DFT results

crystal  space group  theory  remark  result  experiment
Ba4Zn2Fe2O9  C2  the learned potential PET-OMATPES, at its own relaxed structure and not DFT's  -  equilibrium volume predicted by a machine-learned interatomic potential 15.62 Å³ per atom; ML-potential energy of formation for structures optimised with the same potential -2.264 eV per atom; ΔE_MLIP vs. competing phases (all phases MLIP-relaxed) 36 meV atom⁻¹  -
karrooite (MgTi2O5)  Cmcm  DFT (r2SCAN)  -  high-frequency dielectric constant ε∞ (r2SCAN) 4.70  -
Cs3ScCl6  Fm-3m  DD-r2SCANH with spin-orbit coupling  -  energy by which the lowest direct gap exceeds the band gap with the DD-r2SCANH functional 0.03 eV  -
CuMn2F6  C2/m  DFT (r2SCAN)  -  volume 12.1 Å³ per atom  -
ZnMnCl4  P2/m  a test of r2SCAN+U+rVV10's magnetic order (no splitting calculated)  -  average altermagnetic splitting ⟨ΔE⟩ from HSE06 0.000 eV  -
Li2Mg7  P-31m  DFT (r2SCAN)  -  volume 21.5 Å³ per atom  -
IrF6  R-3  DFT (r2SCAN)  -  largest site-resolved magnetic moment 1.21 μB; magnetization 0.00 T; energy gain of the FM state over the most stable alternative spin configuration -6 meV per magnetic atom  -
PrCo9Si2  I41/amd  DFT (r2SCAN)  4f moments left out  largest site-resolved magnetic moment 1.61 μB; magnetization 0.99 T; magnitude of the spin polarisation of the Fermi-level density of states 27 %; energy gain of the FM state over the most stable alternative spin configuration 38 meV per magnetic atom  -
Li8MgGe  R3m  DFT-PBE  -  volume 17.8 Å³ per atom  -
Tl2AgBSe4  P-1  DFT-PBEsol  -  density 7.25 g/cm3  -
CuAl2PN4  I-42m  r2SCANh  -  theoretical band gap 2.81 eV  -
CaAgSb  Pnma  r2SCAN+rVV10  -  E_f -0.80 eV per atom  -
ErCl3  Cmcm  hybrid DFT (HSE06)  4f levels left out  theoretical direct band gap 4.96 eV  -
ZrBr  C2/m  DFT-PBE  -  volume 26.4 Å³ per atom  ZrBr (R-3m): volume = 24.86 Å³/atom (diffraction)
KHgCl3  P4/mmm  DD-r2SCANH with spin-orbit coupling  -  theoretical band gap 3.61 eV  -
HfW2O8  P2  r2SCANh  -  E_f -2.64 eV per atom  -
KInSn2S6  C2/m  r2SCAN+rVV10  -  volume 27.5 Å³ per atom  -
CuHgSbSe3  Cmc21  hybrid DFT (HSE06)  -  theoretical band gap 1.17 eV  -
Nd2N3  I-43d  r2SCAN+rVV10  4f levels left out  theoretical band gap 0.40 eV  -
NiMnS2  R-3m  DFT (r2SCAN)  -  magnetization M 0.75 μB/atom  -
ZnB2O4  I-42d  DFT (r2SCAN)  -  E_f -2.31 eV per atom  -
NiHfWO6  P42nm  derived from a Pourbaix diagram (r2SCAN+U, with tabulated energies of ions and oxides)  -  highest energy above the Pourbaix hull per Ni atom at pH 0 for potentials from 1.23 to 1.8 V 1.26 eV  -
LaVO4  P3121  hybrid DFT (HSE06)  -  theoretical direct band gap 5.02 eV  -
BeP2O6  I-42m  DFT (r2SCAN)  -  E_f -2.49 eV per atom  -